SCAN gives trigonal Mo4 Se5 Te3 (P3m1) (+1.2% (0001) biaxial strain) a calculated E_gap of 0.37 eV.
DFT-r2SCAN predicts that trigonal C1 Mo4 N5 Ta2 (P3m1) (+1% (0001) biaxial strain) has a calculated E_gap of 0.00 eV.
Experimentally, Ni3ZnN (Pm-3m) has a band gap of 0 eV (perovskite, a metal, no gap). WC predicts that antiperovskite Ni₃ZnN has a calculated E_gap of 0.00 eV.
When SnO2 (P42/mnm) is measured, the band gap is 3.6 eV (300 K, optical). DFT-r2SCAN predicts that rutile SnO₂ has a calculated E_gap of 1.62 eV.
HSE06@PBE gives Sn2LaTaO6 (C2/m) a calculated E_gap of 2.42 eV.
HSE06+D3(BJ)-ATM gives InGaSe3 (R32) (on the lattice of InGaS3) a calculated E_gap of 0.98 eV.
DFT-PBEsol predicts that orthorhombic Be1 Cd3 S2 Se2 (Cmm2) has a calculated E_gap of 1.26 eV.
HSE06@PBE gives rhombohedral Al2 As1 P1 (R3m) (+0.5% (0001) biaxial strain) a calculated E_gap of 2.09 eV.